Computed values

Task: estimate the DFT (r2SCAN) result for the ordered CuGa0.5Al1.5 (001) surface [P-4m2, no. 115] (terminated by half a plane of Cu, with 2 Al beneath).
Answer: work function 4.2 eV

Q: What does r2SCAN+rVV10 give for a substitutionally disordered alloy of PbxMg1−xS (x = 0.891) [Fm-3m, no. 225]?
A: The volume is 25 Å³/atom.

Task: estimate the DFT (r2SCAN) result for In2TiO5 [Pnma, no. 62].
Answer: energy above hull 0.0 meV/atom, cohesive energy 5.36 eV/atom and density 6.23 g/cm³
Experimentally, it has a density of 6.25 g/cm³ (measured density).

Q: What does r2SCAN with HSE06 band edges give for magnesium replacing copper in CuGePS [R3m, no. 160] (Δμ at the growth limit of lowest defect ΔHf)?
A: The formation energy with Fermi level at valence band top (charge +1) is 0.66 eV and the formation energy with Fermi level at valence band top (charge 0) is 1.28 eV.

Q: What does DFT (r2SCAN) give for P as a dilute alloying solute in α-WC (remark: it replaces C)?
A: The heat of solution at saturation is 1.49 eV and the change of volume is 8.3 Å³ per solute atom.

Q: What does r2SCAN+rVV10 give for the LiLaBi2 (100) surface [P4/nmm, no. 129] (LiLaBi2-terminated, with LiLaBi2 beneath)?
A: The outer atoms move out from slab middle (Li) is -0.16 Å, the outer atoms move out from slab middle (La) is -0.30 Å and the outer atoms move out from slab middle (Bi) is 0.04 Å.

Task: estimate the DFT (r2SCAN) result for the (11-1) surface of YWN3 [C2/c] (ending in W over YN).
Answer: surface energy 1.9 J/m2

Task: estimate the r2SCAN+rVV10 result for the 1T-TaSe2 (0001) surface [P-3m1, no. 164] (Se-terminated, with Ta beneath).
Answer: work function 4.8 eV
Experimentally, TaSe2 (P63/mmc) has a work function of 5.5 eV (film, 4 layers, in-situ ultraviolet photoemission).